Calculated properties

| Compound | Symmetry | Case | experiment | Theory | Remark | Compression modulus [GPa] |
|---|---|---|---|---|---|---|
| Ir2CuAl4 | R-3m | - | - | SevenNet-0 (machine-learned potential) | - | 174 |
| SrPbO$_2$ | P-3m1 | - | - | DFT-PBEsol | - | 93 |
| SrAuAs | P63/mmc | on the lattice of SrAuP | - | DFT (r2SCAN) | - | 89 |
| Mg$_3$SeTe$_2$ | P-3m1 | - | - | DFT-PBEsol | - | 55 |
| LiCd2GaTe4 | I-4 | - | - | DFT (r2SCAN) | - | 35 |
| FePd$_4$Co$_4$ | C2/m | - | - | PET-OMat-S (machine-learned potential) | - | 143 |
| SnTe$_3$ | P4/nmm | started as P21/m | - | rVV10 | - | 43 |
| VMo$_3$ | Fm-3m | - | - | DFT-PBEsol | - | 261 |
| SrMg$_4$Ag$_5$ | P4/mmm | - | - | DFT-PBEsol | - | 59 |
| MgRhF$_6$ | P3 | - | - | SevenNet-0 (machine-learned potential) | - | 21 |
| Ti2GaC | R3m | - | - | DFT (r2SCAN) | - | 148 |
| CsYbBr$_3$ | Pm-3m | - | - | hybrid DFT (HSE06) | - | 23 |
| Mg$_5$STe$_4$ | Imm2 | - | - | DFT-PBEsol | - | 39 |
| TiAgSi$_2$ | P4/nmm | - | - | PET-OMat-S (machine-learned potential) | - | 118 |
| alpha-mercury sulfide | - | - | bulk modulus = 19.4 GPa (cinnabar, powder, compressibility data) | DFT (LDA) | - | 35 |
| In$_2$PbMnCl$_6$ | R-3 | - | - | MACE-MPA-0 (machine-learned potential) | - | 24 |
| HfRh$_5$Ni$_2$ | I4/mmm | - | - | PET-OMat-S (machine-learned potential) | - | 211 |
| Ba$_2$AgLiTe$_2$F$_2$ | P-4m2 | - | - | DFT-PBEsol | - | 45 |
| Sc$_2$PSbO$_8$ | Cmmm | - | - | DFT-PBEsol | - | 205 |
| Zr$_3$TiC$_2$Ga$_2$ | P3m1 | - | - | DFT (r2SCAN) | - | 137 |
| AgAl7 | Fm-3m | - | - | EAM (force field) | - | 88 |
| CuPtNiGa | P4/nmm | - | - | MACE-MPA-0 (machine-learned potential) | - | 171 |
| NbAg2 | P6/mmm | on the lattice of NbCu2 | - | DFT-PBEsol | - | 436 |
| B$_6$P$_2$AsSb$_3$ | P3m1 | - | - | SevenNet-l3i5 (machine-learned potential) | - | 121 |
| La$_2$AlTe | R-3m | - | - | hybrid DFT (HSE06) | - | 50 |
| Ti2CoCu | I4/mmm | - | - | DFT (r2SCAN) | - | 135 |
| CaLaSe$_2$ | P4/mmm | - | - | DFT-PBEsol | - | 65 |
| Mo2CrTaN4 | P-3m1 | on the lattice of Mo2CrRuN4 | - | MACE-MPA-0 (machine-learned potential) | - | 501 |
| Fe$_6$PtPdNi$_2$ | P4mm | - | - | MACE-MPA-0 (machine-learned potential) | - | 161 |
| Mn$_5$Ga$_2$Al | I4/mmm | - | - | DFT-PBEsol | not the ground state | 170 |
| TiTa$_3$ | Fm-3m | - | - | EAM (force field) | - | 161 |
| UFe2Si2 | I4/mmm, tetragonal | - | - | PET-OMat-S (machine-learned potential) | - | 171 |